Simulation summary

Formula  Symmetry  Case  observed  Functional  Mean atomic volume [Å³ per atom]
rocksalt cadmium sulfide  Fm-3m, No. 225  -  CdS (F-43m): volume 24.81 Å³/atom (diffraction)  DFT (LDA)  19
wurtzite indium arsenide  -  -  InAs (F-43m): volume 27.79 Å³/atom (diffraction)  GFN1-xTB (tight binding)  28
ilmenite lithium niobate  -  -  volume 11.26 Å³/atom (diffraction)  DFT-PBE  11
trigonal Cd$_{2}$AsCl  P3m1, No. 156  -  -  PET-OMat-S (machine-learned potential)  31
cubic perovskite lithium tantalate  -  -  LiTaO3 (R3c): volume 10.57 Å³/atom (293 K, diffraction)  DFT-PBEsol  12
GaAlPSb  Pmm2  -  -  DFT-PBEsol  24
monoclinic SnZn$_{2}$GeN$_{4}$  Pc, No. 7  +1% uniaxial strain along [100]  -  DFT-PBEsol  12
PtCrO2  C2/m  -  -  DFT-PBE  11
HfZrO4  I41/a  +0.8% uniaxial strain along [001]  -  PET-MAD-S 1.6 (machine-learned potential)  11
cubic zinc telluride  -  -  volume 28.22 Å³/atom (diffraction)  DFT-r2SCAN  28
rhombohedral Sb$_{3}$As  R-3m, No. 166  -1.5% biaxial strain in the (0001) plane  -  PET-OMAD-S (machine-learned potential)  27
tetragonal BiGeSbTe4  #119  at 2 GPa  -  PW91  32